{"formula": "AgTlGeF6", "sg": "F-43m", "xc": "HSE06@PBE", "computed widest gap near the Fermi level [eV]": 5.225, "computed gap between filled and empty levels [eV]": 5.225}
{"formula": "Cs2TiBr5I", "sg": "I4mm", "xc": "HSE06", "computed smallest direct gap [eV]": 2.401, "hole mass (harmonic mean over directions) [m_e]": 1.018}
{"formula": "Cd5STe4", "sg": "Cm", "case": "P substituting for Te (site 2 of 4), 1 in 12", "xc": "r2SCAN", "substitution energy [eV]": 1.6}
{"formula": "anti-ThCr2Si2-type La2BiO2", "case": "Nb incorporated on the La sublattice (Nb_La), 25% Nb substitution", "xc": "r2SCAN", "density of states within about 0.4 eV of the Fermi level [states/eV per atom]": 0.400}
{"formula": "Ba2Ti5O9", "sg": "P4/mmm", "case": "Sr substituting for Ba, 1 in 4", "xc": "r2SCAN+SOC", "substitution energy [eV]": -0.1}
{"formula": "Sc4ZrNi2Bi", "sg": "Fmmm", "case": "Sb incorporated on the Bi sublattice (Sb_Bi), 1 out of 4", "xc": "HSE06", "substitution energy [eV]": -0.7}
{"formula": "BaMgSi", "sg": "Pnma", "xc": "rSCAN", "volume [Å³ per atom]": 28, "experiment": "BaMgSi (P4/nmm): volume = 27.88 Å³/atom (diffraction)"}
{"formula": "TiIr6Rh", "sg": "Fm-3m", "case": "Co substituting for Rh, 1 in 4", "xc": "MACE-MPA-0 (machine-learned potential)", "substitution energy [eV]": 0.3}
{"formula": "YNbSn", "sg": "P4/nmm", "case": "(100) facet, 8.3-Å-thick slab", "xc": "r2SCAN", "remark": "doubtful", "density of states within about 0.2 eV of the Fermi level [states/eV per atom]": 0.680}
{"formula": "TaNi4P2", "sg": "P42/mnm", "case": "neutral P vacancy, 28-atom cell, from the pure elements", "xc": "SOGGA", "remark": "doubtful: it includes the strain energy of another functional's geometry", "defect formation energy [eV]": 4.0}
{"formula": "MoRu2Si", "sg": "P4/mmm", "case": "(110) surface, 8.1 Å film", "xc": "HSE06", "remark": "doubtful: it includes the strain energy of another functional's geometry", "surface energy [J/m²]": 2.7}
{"formula": "Sn3ZnO4", "sg": "Amm2", "xc": "BEEF-vdW", "mean electron mass [electron masses]": 0.58}